Simulation summary

Formula  Symmetry  Case  experiment  Theory  Remark  Result
beta-gallium monoselenide  -  -  volume = 24.24 Å³/atom (diffraction)  PET-OMat-S+D3(BJ) (machine-learned potential)  -  mean atomic volume 25 Å^3/atom
MgMnC2O6  R-3, No. 148  -1.5% (10-10) biaxial strain, out-of-plane dimension fixed  -  hybrid DFT (HSE06)  without LO-TO splitting  highest optical phonon frequency at Γ 1501 cm^-1
RuCo2Ni2  R-3m, No. 166  (0001) plane strained biaxially by +0.8%  -  MACE-MPA-0 (machine-learned potential)  -  frequency of the lowest Γ-point optical mode (negative values denote imaginary frequencies) 80.07 cm^-1
CuAl6Si2  P-62m, No. 189  -  -  DFT (PBEsol)  -  ΔHf 0.0 eV/atom
cuprous nitrate (CuNO3)  R-3c, No. 167  -  -  hybrid DFT (HSE06)  doubtful  me* 3.95 m_e
RbNa2BiBr6  R3, No. 146  -  -  DFT (PBEsol)  -  Debye temperature ΘD from the average sound velocity 113.1 K
Pt2HfGe2  I4/mmm, No. 139  -  -  HSE12s  -  calculated E_gap 0.0 eV
PbSi7C8  R3m, No. 160  -  -  vdW-DF-cx  doubtful: it includes the strain energy of another functional's geometry  ΔHf 0.1 eV/atom
Co5IrNi3  P31m, No. 157  -  -  DFT (r2SCAN)  -  DOS within ~0.2 eV of EF 0.857 states/eV per atom; degree of spin polarisation around EF -64.00 %; max. atomic spin moment ms 1.957 μ_B
brownmillerite-type Sr2In2O5  -  (100) plane strained biaxially by +1.2%  -  hybrid DFT (HSE06)  -  calculated E_gap 2.3 eV
BaCaAg4S4  C2/m, No. 12  -  -  DFT (r2SCAN)  -  me* 0.20 m_e
ordered Sn0.75Ge0.25O2  R-3, No. 148  -  -  rigid-ion Morse (force field)  -  maximum phonon frequency at Γ (simulation cell) 815.2 cm^-1; energy of mixing ΔE_mix (reference states: SnO2 and GeO2, both in space group Pa-3) -12.38 meV/atom
Cr2CSn  P63/mmc, No. 194  -  -  DFT (PBEsol)  -  calculated E_gap 0.0 eV
ordered WSi1.75Ge0.25  Imm2, No. 44  -  -  r²SCAN+SOC  -  mean atomic volume 14 Å^3/atom
HfNb5C3N3  P3m1  -  -  HSE03+SOC  -  DOS within ~0.4 eV of EF 0.267 states/eV per atom
wolframite-type GaTaO4  P2/c  -1.2% biaxial strain in the (001) plane  -  DFT (PBEsol)  -  frequency of the lowest Γ-point optical mode (negative values denote imaginary frequencies) 114.4 cm^-1
MgPb4SSe4  R3m  -  -  DFT-LDA  -  mean atomic volume 32 Å^3/atom
ordered Mo0.5W1.5Nb  P4/mmm, No. 123  -  -  optB88-vdW  -  mean atomic volume 17 Å^3/atom
La2ScGe2  Immm, No. 71  -  -  PET-OMAD-S (machine-learned potential)  -  bulk modulus B0 66 GPa
monoclinic GaTe  C2/m  +3% uniaxial strain along [010]  unstrained GaTe (C2/m): highest zone-centre phonon = 284 cm⁻¹ (Raman scattering)  r²SCAN+D3(BJ)  without LO-TO splitting  highest optical phonon frequency at Γ 283 cm^-1
ZnCd4S2Se3  R3m, No. 160  (0001) plane strained biaxially by +1%  -  r²SCAN+rVV10  -  strain energy 1.446 meV/atom; direction-averaged in-plane stress σip (positive for tension) 0.888 GPa
ordered Cd0.5Hg0.5Te  P-4m2, No. 115  -  -  DFT (r2SCAN)  -  ρ 6.670 g cm⁻³; mean distance to the closest neighbouring atom 2.840 Å; mean nearest-neighbour (NN) distance of cadmium for a coordination number of 4 2.838 Å; mean nearest-neighbour (NN) distance of mercury for a coordination number of 4 2.847 Å
Au2SiTe3  Cmc21, No. 36  -  -  r²SCAN+rVV10  -  ΔHf 0.0 eV/atom
copper monoxide (CuO)  P42/mmc, No. 131  -  CuO (monoclinic tenorite, C2/c): highest zone-centre phonon = 633.5 cm⁻¹ (powder, in situ Raman)  vdW-DF3-opt2  without LO-TO splitting  highest optical phonon frequency at Γ 528 cm^-1